Computed values

| crystal | space group | method | result | lab value |
|---|---|---|---|---|
| orthorhombic RbAuS | Pnma | r2SCAN+rVV10 | magnetic moment 0.00 μB/atom | - |
| scheelite-type strontium tungstate | - | the Bethe-Salpeter equation (on r2SCAN's bands) | binding energy of the lowest singlet exciton by the Bethe-Salpeter equation 2.009 eV; height of the first bright exciton above the lowest singlet 400 meV; separation of the lowest singlet from the first that isn't dark 212 meV; total oscillator strength of the first bright exciton 0.44 per nm³; best-polarised oscillator strength of the first bright exciton 1.3 per nm³; height of the lowest singlet exciton above the lowest triplet 260.9 meV | - |
| orthorhombic KBaW2O3N3 | Cmc2_1 | r2SCAN | density 7.43 g/cm³; cohesive energy 5.82 eV/atom | - |
| cubic Ti6BiSb | Pm-3 | r2SCAN | magnetic moment 0.65 μB/atom | - |
| cubic ordered InSb0.25As0.75 | P-43m | r2SCAN+rVV10 | volume 29.7 Å³/atom | - |
| Mn6Pt9Cu2Ga2 | P4mm | r2SCAN | volume 14.8 Å³/atom | - |
| Rb2AgPtBr6 | I4/mmm | HSEsol | formation energy -1.00 eV/atom | - |
| orthorhombic LiScSi2O6 | Pbcn | r2SCAN | volume 11.1 Å³/atom | LiScSi2O6 (C2/c): volume 11.01 Å³/atom (diffraction) |
| BeBC | P-3m1 | r2SCAN | volume 6.6 Å³/atom | - |
| chalcopyrite In0.5Al0.5As | I-42d | an optimally tuned hybrid (PBE-based, with a spin-orbit correction) | calculated excess of the least direct gap over the band gap, by the optimally tuned hybrid 0.00 eV | - |
| rhombohedral lutetium(III) iodide | R-3 | an optimally tuned hybrid with spin-orbit coupling | calculated band gap 4.85 eV | band gap 4.2 eV |
| monoclinic neptunium tetrafluoride | C2/m | r2SCAN | formation energy -3.92 eV/atom | - |